Computed values

crystal	symmetry	case	experiment	theory	atomic volume [Å³/atom]
AgAlGeTe4	I-4	-	-	DFT (r2SCAN)	31.8
tetragonal MnRu5Ga4	P4/mmm	-	-	DFT (r2SCAN)	13.4
YCuAs2	P4/nmm	no spin	YCuAs2 (P4/nmm): volume 18.67 Å³/atom (293 K, diffraction)	DFT (r2SCAN)	18.7
monoclinic TaMoO5	C2/c	-	-	r2SCAN+U	12.1
KScO2	R-3m	-	-	r2SCAN+rVV10	13.5
RhHf6Mo11O48	Cm	-	-	r2SCAN+rVV10	15.0
orthorhombic CaLaAuSi3	Fmmm	-	-	DFT (r2SCAN)	21.9
cubic Ne63Tl	Fm-3m	-	-	DFT (r2SCAN)	19.7
chalcopyrite LiInTe2	-	-	-	DFT (r2SCAN)	33.4
rhombohedral GeAs2Se4	R-3m	-	-	r2SCAN+D4	22.8
monoclinic Cs3In2I7	C2/m	-	-	r2SCAN+rVV10	50.4
cubic ordered GaSb0.125As0.875	F-43m	-	-	DFT (r2SCAN)	23.4
Na	Im-3m	-	volume 37.98 Å³/atom (78 K, diffraction)	DFT (r2SCAN)	37.7
Ca9Sn3O2	P-3m1	-	-	DFT (r2SCAN)	24.9
tetragonal Zn2GaPN4	I-4	-	-	DFT (r2SCAN)	10.6
Na3Sr2TaO6	C2/m	-	-	DFT (r2SCAN)	14.3
orthorhombic YNb2O5N	Pnma	-	-	hybrid DFT (HSE06)	12.1
W24Mo7Sn	Fm-3m	-	-	DFT (PBEsol)	15.7
tetragonal Ag16BiMg7O32	I-4	-	-	DFT (r2SCAN)	11.7
monoclinic Ag2HgS2	C2/m	-	Ag2HgS2 (P21/c): volume 20.34 Å³/atom (diffraction)	r2SCAN+rVV10	22.7
trigonal Hf2Zr6N	P-3m1	-	-	DFT (r2SCAN)	21.1
rhombohedral As	-	-	volume 21.52 Å³/atom (299 K, diffraction)	optB86b-vdW	21.9
CsSmSiS4	P212121	-	volume 27.34 Å³/atom (diffraction)	DFT (r2SCAN)	27.8
orthorhombic KCuO2	Cmcm	-	volume 17.33 Å³/atom (diffraction)	DFT (r2SCAN)	17.3